compound  symmetry  system  functional  remark  result  measured
Sc₂S  P6₃/mmc, #194  -  PBEsol  -  ρλ product along [001] 9.114 10⁻¹⁶ Ω m²  -
ordered WSi₀.₅Ge₀.₅  Cmmm, #65  -  WC  -  N(E) within ~0.2 eV of EF 0.675 states/eV per atom; ⟨vF⟩ 6.489 10⁵ m/s  -
KLaO2  P63/mmc  -  r²SCAN  without LO-TO splitting  highest-frequency Γ mode without LO–TO splitting 443 1/cm  -
In₆P₅Sb  C222, #21  -  PET-MAD-S 1.6 (machine-learned potential)  -  bulk elastic modulus 60 GPa  -
InGa₂AlP₄  P-4m2, #115  (001) in-plane biaxial strain of -0.5%  r²SCAN  -  out-of-plane strain normal to (001) 0.460 %  -
Ag₂ScGaSSe₃  P1, #1  -  r²SCAN  -  lattice parameter a 5.930 Å; b 5.933 Å; cell parameter along the c axis 7.116 Å; volumetric mass density 4.915 g/cc; ⟨dNN⟩ 2.418 Å; min. Ag–1NN distance 2.517 Å  -
PbLa2SnO6  R3  -  r²SCAN  -  V/N 16.2 A^3/atom  -
Au₄In₂Sn₃BiSb₂  I-42m, #121  -  r²SCAN  -  lattice parameter a 6.747 Å; cell parameter along the c axis 13.58 Å; volumetric mass density 9.813 g/cc; ⟨dNN⟩ 2.888 Å  -
Hf2GaC  P63/mmc  -  r²SCAN  without LO-TO splitting  highest-frequency Γ mode without LO–TO splitting 596 1/cm  -
Mg₄TaO₅  I4/m, #87  -  PBEsol  -  lowest ω_opt(Γ) (< 0 if imaginary) 147.4 1/cm  -
rocksaline MgMoN₂  -  under +6.75% shear between [0001] and [11-20]  PBEsol  without LO-TO splitting  highest-frequency Γ mode without LO–TO splitting 802 1/cm  -
In₂Al₅As₄Bi₃  R3m, #160  -  LDA  -  enthalpy of formation -0.17 eV/atom  -
Zr₂TiPt  P4/mmm, #123  -  EAM (force field)  -  bulk elastic modulus 126 GPa  -
TiSiC₂  P-4m2, #115  -  LDA  -  V/N 11.4 A^3/atom  -
HfPd₆Zn  P4/mmm, #123  (001) in-plane biaxial strain of +0.75%  r2SCAN+D3(BJ)-ATM  -  N(E) within ~0.2 eV of EF 0.727 states/eV per atom; energy difference ΔE with respect to the unstrained lattice 0.618 meV/atom; avg. in-plane stress (+ = tension) 0.968 GPa  -
Sr₂LaSbO₆  C2/m, #12  -  TASK  doubtful  harmonic mean of the directional hole effective masses 1.787 m₀  -
magnetite (triiron tetraoxide)  -  -  r²SCAN  without LO-TO splitting  highest-frequency Γ mode without LO–TO splitting 619 1/cm  highest zone-centre phonon = 670 cm⁻¹ (cubic spinel (above Verwey transition), single crystal, 150 K, polarized Raman scattering)
KNa2Au3C6  C2/m  -  PET-OMAD-S (machine-learned potential)  -  bulk elastic modulus 45 GPa  -
VFeCoSi  F-43m, #216  -  PBEsol  -  net magnetization 0.48 μB/atom  VFeCoSi (alloy, Fm-3m): saturation moment per atom = 0.525 μB (film, 10 K, saturation magnetisation)
B5N2P2As  Imm2  -  EV93  -  conduction-band effective mass 0.32 m₀  -
Ga2S3  Imm2  +1% biaxial strain in the (001) plane, other dimensions held  evGW0@r2SCAN  -  computed energy band gap 3.20 eV  unstrained Ga2S3 (Cc): band gap = 3.2 eV
SrCaAuP  F-43m, #216  -  r²SCAN  -  bulk elastic modulus 54 GPa  -
ZrRu₆P₄  P-6m2, #187  -  r²SCAN  -  V/N 13.7 A^3/atom  -
LiYSSe  R3m, #160  -  LDA  -  computed lowest direct band-gap energy E_dir 2.551 eV  -
WNiCuAl  F-43m  -  EAM (force field)  -  bulk elastic modulus 141 GPa  -
HfNbTi2N4  Cmmm  -  r²SCAN  -  V/N 10.4 A^3/atom  -
zinc tin antimonide  Cm, #8  -  PBEsol  doubtful: it relaxed to a cell whose proportions differ from the given one's by over 8%  N(E) within ~0.4 eV of EF 0.155 states/eV per atom  -
Mo₃IrCuAl₃  P3m1, #156  -  HSE06  -  computed energy band gap 0.00 eV  -
PbSnS₂  Amm2, #38  -  rev-vdW-DF2  -  computed lowest direct band-gap energy E_dir 0.790 eV  -
MgHfF₆  C2/m, #12  -  AK13  doubtful  harmonic mean of the directional hole effective masses 4.108 m₀  -
SrAu2GaSn  Imm2  -  PBEsol  without LO-TO splitting  highest-frequency Γ mode without LO–TO splitting 215 1/cm  -
yttrium disilicide  P6/mmm, #191  +3.6% uniaxial deformation along [1-100]  LDA  -  N(E) within ~0.2 eV of EF 0.486 states/eV per atom; ⟨vF⟩ 7.166 10⁵ m/s; applied uniaxial stress (σ > 0 for tension) -1.268 GPa  -